First-principles data

crystal, symmetry, system, observed, theory, remark, result
ordered Al0.5In0.5Pt, Pmm2, -, -, PBEsol, -, mean density of states in a window of roughly ±0.2 eV centred on EF 0.317 states/eV per atom; Fermi-surface average of vF 8.353 10⁵ m/s
bismuth indium sulfide BiInS3, Cmc2_1, -, -, HSE06+D3(BJ), -, conduction-band effective mass 0.54 mₑ
In5As3SO2, Pmm2, -, -, MACE-MPA-0+D3(BJ) (machine-learned potential), -, heat of formation -0.53 eV/atom
beta-copper(I) tetraiodomercurate(II), -, "uniaxially strained by +3% along [001], zero transverse strain", -, MACE-MPA-0+D3(BJ) (machine-learned potential), -, lowest optical phonon frequency at Γ (imaginary shown as negative) 32.44 cm⁻¹
mercury thallium fluoride HgTlF6, P-1, -, -, HSE06+D3(BJ), -, heat of formation -1.37 eV/atom
calcium nickel oxide CaNi4O8, R-3m, uniaxial [0001] strain of -1%, -, r2SCAN, -, maximum local spin moment 1.686 Bohr magnetons; E_strained − E_unstrained 0.461 meV atom⁻¹; tension-positive uniaxial stress -1.234 GPa
BeZnGe2P2As2, P1, -, -, AM05, doubtful: it includes the strain energy of another functional's geometry, heat of formation -0.17 eV/atom
ordered CuSn0.5Si0.5O3, Pmm2, strained +1.5% in shear between [100] and [010], -, r2SCAN, not the ground state; doubtful: it relaxed to a cell whose proportions differ from the given one's by over 8%, maximum local spin moment 0.705 Bohr magnetons; E_strained − E_unstrained 0.184 meV atom⁻¹; shear stress τ 0.324 GPa
chalcopyrite magnesium silicon phosphide, I-42d, -, "band gap 2.34 eV (chalcopyrite, UV-vis-NIR transmittance)", HSE06, -, calculated band-gap energy 2.01 eV
In2Ga2S3Te, P3m1, -, -, HISS+SOC, -, calculated minimum direct band gap 1.056 eV
Pd-In compound Pd3In, Pm-3m, +0.75% (111) biaxial strain, -, PBEsol, -, volume per atom 15.8 Å³/atom
HfSnSe2Te2, P-3m1, -, -, HSE06+D3(BJ), -, volume per atom 26.2 Å³/atom
Ni-Cu-Sn compound Ni2CuSn, I4/mmm, -2% (001) biaxial strain, unstrained Ni2CuSn (Fm-3m): volume 13.05 Å³/atom (diffraction), r2SCAN+rVV10, -, volume per atom 12.6 Å³/atom
La-Cu-Ga compound LaCu2Ga3, P6/mmm, -0.8% (10-10) biaxial strain, -, AM05, -, calculated band-gap energy 0.00 eV
VMn3Ge2C2, P3m1, -, -, PBEsol, -, mean density of states in a window of roughly ±0.2 eV centred on EF 0.614 states/eV per atom; DOS spin polarization near EF -18.33 %; maximum local spin moment 1.718 Bohr magnetons
indium gallium aluminum antimonide In3Ga3AlSb7, R3m, -, -, PBEsol, -, heat of formation -0.08 eV/atom
Ta3Nb3CN2, P3m1, -, -, PET-OMAD-S (machine-learned potential), -, bulk elastic modulus 235 GPa
cubic antiperovskite Ba3SnO, -, -, volume 32.34 Å³/atom (diffraction), AM05, -, volume per atom 31.7 Å³/atom
ordered W0.5Mo0.5Rh, Pmmm, -, -, HSE06, without LO-TO splitting, maximum zone-center phonon frequency (no LO-TO splitting) 250 cm⁻¹
TiV2Sn, Ama2, -, -, PBEsol, -, heat of formation -0.16 eV/atom
zirconium titanium nitride ZrTi5N6, P4/mmm, -, -, vdW-DF3-opt1, -, volume per atom 9.9 Å³/atom
yttrium germanide YGe3, Cmcm, uniaxial [010] strain of +1%, -, r2SCAN, -, longest Y–X distance (X = first-shell neighbor) 3.283 angstrom; mean ε_trans -0.211 %
ordered YSc0.5In0.5N2, Cmmm, -2.4% (001) biaxial strain, -, PET-OMat-S (machine-learned potential), -, volume per atom 13.1 Å³/atom
FrK2F3, P-3m1, -1.2% uniaxial strain along [0001], -, HSE06, -, calculated minimum direct band gap 7.174 eV; E_strained − E_unstrained 0.310 meV atom⁻¹; tension-positive uniaxial stress -0.348 GPa
La6Cd3In, Pmm2, -, -, r2SCAN, without LO-TO splitting, maximum zone-center phonon frequency (no LO-TO splitting) 133 cm⁻¹
Ca-Zn-Ga-Al compound CaZnGa2Al, I-4m2, +3% (001) biaxial strain, -, BLYP, doubtful, E_strained − E_unstrained 10.38 meV atom⁻¹
MgLa2GeO6, R-3, uniaxial [11-20] strain of +2%, -, HSE06, -, calculated minimum direct band gap 6.013 eV; E_strained − E_unstrained 3.510 meV atom⁻¹; tension-positive uniaxial stress 4.897 GPa
Co-Mn compound CoMn, Pm-3m, -, -, PBEsol, -, heat of formation 0.02 eV/atom
ordered Si0.5Ge0.5O2, Cm, -, -, HSE06, -, heat of formation -2.29 eV/atom
Pt-Cu compound Pt2Cu3, C2/m, -, -, PBEsol, -, bulk elastic modulus 213 GPa
V2C (divanadium carbide), P-31m, -, -, PBEsol, -, mean density of states in a window of roughly ±0.2 eV centred on EF 0.537 states/eV per atom; G_Hill 138.5 GPa; Hill-averaged Young's modulus 353.9 GPa; c11 450.9 GPa; c12 189.2 GPa; c13 162.5 GPa
VSe (vanadium monoselenide), P6_3/mmc, uniaxial [0001] strain of -2%, -, HSE06, not the ground state, magnetic moment 1.50 Bohr magnetons per atom